- Nb4GaC2P [P-6m2]: PET-OMAD-S (machine-learned potential) bulk modulus B0 185 GPa
- monoclinic BaAu4As2 [C2/m]: OFR2 calculated VBM–CBM gap 0.0 eV
- H2P2ZrO6, N at the O position in a sheet, substituted fraction x = 1/18: HSE06 calculated HOMO-LUMO energy gap ΔEHL 2.733 eV, total magnetic moment per cell 1 Bohr magnetons, largest on-site spin moment 0.563 Bohr magnetons
- monoclinic ZrNb2V3Ir2 [C2]: MS1 (remark: doubtful: it includes the strain energy of another functional's geometry) formation energy from the elements -0.4 eV per atom
- Ta3WS6Te2 [P1], neutral S vacancy (site 4 of 6), 24-atom cell: HSE06+D3(BJ) N(E) within ~0.4 eV of EF 0.371 states/eV per atom
- tetragonal Sc4CSn2 [I4/mmm]: PBEsol GH 47.21 GPa, isotropic Young's modulus in the Voigt–Reuss–Hill (VRH) scheme 119.6 GPa, elastic stiffness coefficient c11 194.2 GPa, elastic stiffness coefficient c12 33.09 GPa, elastic stiffness coefficient c13 32.59 GPa, elastic stiffness coefficient c33 182.4 GPa
- triclinic Lu2Ga2B4O11N [P1]: r2SCAN (remark: doubtful) calculated largest gap near EF 3.030 eV
- tetragonal Ag2ZnBr4 [P-42m]: PET-OMat-S+D3(BJ) (machine-learned potential) formation energy from the elements -0.7 eV per atom
- Mg5Zn [P4/mmm], (110) surface, 8.9 Å film: PET-OMat-S (machine-learned potential) surface energy per unit area 0.6 J m⁻²
- orthorhombic Pd8Zn2As [Immm], (001) slab, slab thickness = 19.7 Å: PBEsol N(E) within ~0.2 eV of EF 0.460 states/eV per atom
- monoclinic SrWGaO5 [C2/c], (010) slab, slab thickness = 9.1 Å: r2SCAN electron affinity 3.5 eV
- Hf6Zn5CoN2 [Cm], close pair: r2SCAN+SOC (remark: doubtful: it includes the strain energy of another functional's geometry) pair interaction energy E_int (negative values indicate attraction) 0.185 eV
- monoclinic MnV5B8 [C2]: r2SCAN N(E) within ~0.4 eV of EF 0.361 states/eV per atom, spin polarization near the Fermi level 2.09 %, largest on-site spin moment 2.404 Bohr magnetons, energy relative to the composition-weighted average of Mn3B4 and V3B4 in their Immm forms 5.463 meV atom⁻¹
- CdZnO2 [Cm], Sn substituting for Cd (site 4 of 4), 1 in 8: HSE06 (remark: doubtful: it includes the strain energy of another functional's geometry) ΔE_sub 0.2 eV
- tetragonal MoRh2Zn [P4/mmm]: BLYP N(E) within ~0.4 eV of EF 0.620 states/eV per atom
- monoclinic In2Al3PAs4 [Cm]: r2SCAN orientationally averaged effective hole mass (harmonic average) 0.374 m_e
- orthorhombic W2TiVO8 [Pmm2]: r2SCAN unit-cell edge length a 3.922 Å, cell parameter along the b axis 6.082 Å, lattice parameter c 9.026 Å
- Sr2Cu4GeP3 [P-4m2], Sb substituting for P (4-fold site), 1 in 12: PET-OMat-S (machine-learned potential) ΔE_sub 0.3 eV
- monoclinic Pd8Si2P [C2/m]: PBEsol mean atomic volume 14 Å³ per atom
- Ba2SrPt7B2 [C2/m], neutral B interstitial, 36-atom cell: HSE06 N(E) within ~0.4 eV of EF 0.228 states/eV per atom
- tetragonal Nb4VRu [P4/mmm], (101) slab, slab thickness = 9.0 Å: r2SCAN work function 3.5 eV
- monoclinic GeTi3O8 [P2/m], H at the O position (site 1 of 4), 6.25% H-doped: LDA (remark: doubtful: the moment doesn't fit the electron count, so bands are partly filled on this k-mesh) total magnetic moment per cell 0.505 Bohr magnetons, largest on-site spin moment 0.181 Bohr magnetons
- trigonal InAl2 [P-3m1], Ga at the Al position, substituted fraction x = 1/18: PBEsol ΔE_sub -0.1 eV
- Ca3Mg4Y2 [P-3m1]: PET-OMAD-S (machine-learned potential) bulk modulus B0 30 GPa
- hexagonal ScSb [P6_3/mmc], neutral Sb vacancy (site 1 of 2), supercell of 32 atoms, under antimony-rich conditions: HSE06 (remark: doubtful: it includes the strain energy of another functional's geometry) energy of formation 3.5 eV
- tetragonal La2Pd2Sn [P4/mbm]: MS0 N(E) within ~0.2 eV of EF 0.625 states/eV per atom
- Nb10C7 [C2/m], (010) surface, 15.5 Å film: GAM work function 3.4 eV
- tetragonal Sr2Ag2NiO2Se2 [I4/mmm]: PBEsol unit-cell edge length a 3.957 Å, lattice parameter c 19.96 Å [expt.: a = 4.094 Å (powder)]
- tetragonal ordered W0.375Mo0.625 [P4mm], Pb at the Mo position (site 2 of 4), substituted fraction x = 1/20: PBEsol N(E) within ~0.4 eV of EF 0.562 states/eV per atom
- β-HgS [F-43m], Ir at the Hg position, substituted fraction x = 1/16: PBEsol (remark: doubtful: the moment doesn't fit the electron count, so bands are partly filled on this k-mesh) calculated HOMO-LUMO energy gap ΔEHL 0.000 eV
- cubic PtAg3 [Pm-3m], (311) slab, slab thickness = 6.0 Å: HSE06 work function 4.3 eV
- BiSeBr, neutral Bi vacancy in a sheet, supercell of 36 atoms: mBEEF total magnetic moment per cell 3 Bohr magnetons, largest on-site spin moment 0.498 Bohr magnetons